First-principles data

formula, space group, case, functional, remark, result, measured
Cu2 I1 P1, "R-3m, no. 166", keeping the Mn2PI lattice, AM05, -, density of electronic states g(E) within roughly 0.2 eV on either side of the Fermi level 0.526 states/eV per atom; Fermi velocity averaged over the Fermi surface 6.611 10⁵ m/s, -
rock-salt TiN, -, "+2.4% (111) biaxial strain, out-of-plane dimension fixed", SCAN, -, density of electronic states g(E) within roughly 0.2 eV on either side of the Fermi level 0.425 states/eV per atom; Fermi velocity averaged over the Fermi surface 7.033 10⁵ m/s, -
GeTe, P63/mmc, -, WC, -, density of electronic states g(E) within roughly 0.2 eV on either side of the Fermi level 0.137 states/eV per atom; G_Hill 30.96 GPa; Hill-averaged Young's modulus 78.44 GPa; ΔE (vs. R3m phase) 71.16 meV atom⁻¹, "GeTe (R3m): shear modulus 20 GPa (resonant ultrasound spectroscopy at room temperature), Young's modulus 50.9 GPa (resonant ultrasound spectroscopy at room temperature)"
Ni, Im-3m, -, MS2, -, density of electronic states g(E) within roughly 0.2 eV on either side of the Fermi level 0.828 states/eV per atom; Fermi velocity averaged over the Fermi surface 5.147 10⁵ m/s; spin polarisation near the Fermi level -56.90 %; maximum atom-resolved spin moment 0.665 Bohr magnetons, "Ni (Fm-3m): ordered moment 0.6 μB (for Ni, reduced to saturation at 0 K)"
CuAu2Sb2, I4/mmm, on the lattice of LiAu2Sb2, PBEsol, -, density of electronic states g(E) within roughly 0.2 eV on either side of the Fermi level 0.452 states/eV per atom, -
Mo1 N2 Ti1, "P63/mmc, no. 194", -2% biaxial strain parallel to (0001), AM05, -, density of electronic states g(E) within roughly 0.2 eV on either side of the Fermi level 0.566 states/eV per atom, -
Fe1 Mn1 Pd1, "P3m1, no. 156", -, RPBE, -, density of electronic states g(E) within roughly 0.2 eV on either side of the Fermi level 1.212 states/eV per atom; Fermi velocity averaged over the Fermi surface 3.253 10⁵ m/s, -
rock-salt AlAs, -, -, PBE, -, density of electronic states g(E) within roughly 0.2 eV on either side of the Fermi level 0.426 states/eV per atom; Fermi velocity averaged over the Fermi surface 7.433 10⁵ m/s, -
B1 Mn1 O3, "R-3c, no. 167", -, PBEsol, -, density of electronic states g(E) within roughly 0.2 eV on either side of the Fermi level 0.254 states/eV per atom; spin polarisation near the Fermi level 99.99 %; maximum atom-resolved spin moment 3.730 Bohr magnetons, -
Hf1 N1 W1, "Cm, no. 8", -, rSCAN, -, density of electronic states g(E) within roughly 0.2 eV on either side of the Fermi level 0.310 states/eV per atom, -
simple cubic Sn, -, -, LDA, doubtful, density of electronic states g(E) within roughly 0.2 eV on either side of the Fermi level 0.577 states/eV per atom; Fermi velocity averaged over the Fermi surface 13.37 10⁵ m/s, -
As1 Cd2 I1, "P3m1, no. 156", keeping the Hg2AsI lattice, LDA, -, density of electronic states g(E) within roughly 0.2 eV on either side of the Fermi level 0.192 states/eV per atom; Fermi velocity averaged over the Fermi surface 5.059 10⁵ m/s, -
C1 Hf1 N1 W1, "R3m, no. 160", -, LDA, -, density of electronic states g(E) within roughly 0.2 eV on either side of the Fermi level 0.316 states/eV per atom; Fermi velocity averaged over the Fermi surface 6.397 10⁵ m/s, -
hexagonal antiperovskite NaBa3N, -, -1% biaxial strain parallel to (10-10), LDA, -, density of electronic states g(E) within roughly 0.2 eV on either side of the Fermi level 0.648 states/eV per atom; strain energy Es 0.608 meV atom⁻¹; ⟨σ∥⟩ (tension positive) -0.327 GPa, -
Cu2 Ni1 Pt1 Si4, "Pm, no. 6", -, PBE, -, density of electronic states g(E) within roughly 0.2 eV on either side of the Fermi level 0.342 states/eV per atom, -
Bi2 In1 Tl1, "P3m1, no. 156", at 6 gigapascals, RPBE, -, density of electronic states g(E) within roughly 0.2 eV on either side of the Fermi level 0.057 states/eV per atom, -
C2 Nb1 Ta1, "P4/mmm, no. 123", -, PBEsol, -, density of electronic states g(E) within roughly 0.2 eV on either side of the Fermi level 0.332 states/eV per atom; Fermi velocity averaged over the Fermi surface 8.660 10⁵ m/s; G_Hill 209.2 GPa; Hill-averaged Young's modulus 519.0 GPa; elastic constant C11 593.7 GPa; elastic constant C12 253.0 GPa, -
Ge2 Si2 Ti1 V1, "F222, no. 22", uniaxially strained by +0.8% along [100], LDA, -, density of electronic states g(E) within roughly 0.2 eV on either side of the Fermi level 0.373 states/eV per atom, -
Al1 Co1 Fe2, "P4/mmm, no. 123", -, revTPSS, -, density of electronic states g(E) within roughly 0.2 eV on either side of the Fermi level 0.744 states/eV per atom; Fermi velocity averaged over the Fermi surface 2.531 10⁵ m/s; spin polarisation near the Fermi level -72.84 %; maximum atom-resolved spin moment 2.456 Bohr magnetons, -
CdI2-type PtSe2, -, -2% biaxial strain parallel to (0001), LDA, -, density of electronic states g(E) within roughly 0.2 eV on either side of the Fermi level 0.267 states/eV per atom, -
As1 Bi1 Ge1 Pb1, "R3m, no. 160", -, r2SCAN, -, density of electronic states g(E) within roughly 0.2 eV on either side of the Fermi level 0.329 states/eV per atom; Fermi velocity averaged over the Fermi surface 10.39 10⁵ m/s, -
Cd1 S2 Sn1, "P4/mmm, no. 123", -, PBE, -, density of electronic states g(E) within roughly 0.2 eV on either side of the Fermi level 0.180 states/eV per atom, -
C2 Pb5 Si1, "P3m1, no. 156", -0.75% biaxial strain parallel to (0001), PBEsol, -, density of electronic states g(E) within roughly 0.2 eV on either side of the Fermi level 0.476 states/eV per atom; strain energy Es 1.258 meV atom⁻¹; ⟨σ∥⟩ (tension positive) -1.049 GPa, -
Au1 Cl2 I2 Sb1, "P3m1, no. 156", -, r²SCAN+rVV10, -, density of electronic states g(E) within roughly 0.2 eV on either side of the Fermi level 0.614 states/eV per atom, -
C2 Co1 Fe1 O6, "R-3, no. 148", -2.4% biaxial strain parallel to (0001), LDA, -, density of electronic states g(E) within roughly 0.2 eV on either side of the Fermi level 0.836 states/eV per atom; spin polarisation near the Fermi level -94.29 %; maximum atom-resolved spin moment 3.613 Bohr magnetons; strain energy Es 9.507 meV atom⁻¹; ⟨σ∥⟩ (tension positive) -7.138 GPa, -
Br1 Mg2 Mo1 N2, "P-6m2, no. 187", keeping the Mg2MoN2Cl lattice, rSCAN, doubtful, density of electronic states g(E) within roughly 0.2 eV on either side of the Fermi level 0.372 states/eV per atom, -
famatinite Cu3SbS4, "I-42m, no. 121", -, r2SCAN, -, density of electronic states g(E) within roughly 0.2 eV on either side of the Fermi level 0.142 states/eV per atom, -
Bi1 Cu1 Te2, "R3m, no. 160", at 4 gigapascals, PBE, -, density of electronic states g(E) within roughly 0.2 eV on either side of the Fermi level 0.529 states/eV per atom; Fermi velocity averaged over the Fermi surface 6.685 10⁵ m/s, -
Re2 S1 Se3, -, sheet, r2SCAN, -, density of electronic states g(E) within roughly 0.2 eV on either side of the Fermi level 0.260 states/eV per atom, -
CoCuAl2, Cmme, -1.5% biaxial strain in the (001) plane, RPBE, -, density of electronic states g(E) within roughly 0.2 eV on either side of the Fermi level 0.107 states/eV per atom, -
GeGaSbTe4, -, sheet, PBE, -, density of electronic states g(E) within roughly 0.2 eV on either side of the Fermi level 0.392 states/eV per atom, -
Bi1 Cd2 Cl1, "R-3m, no. 166", -, PW91, -, density of electronic states g(E) within roughly 0.2 eV on either side of the Fermi level 0.330 states/eV per atom; Fermi velocity averaged over the Fermi surface 6.835 10⁵ m/s, -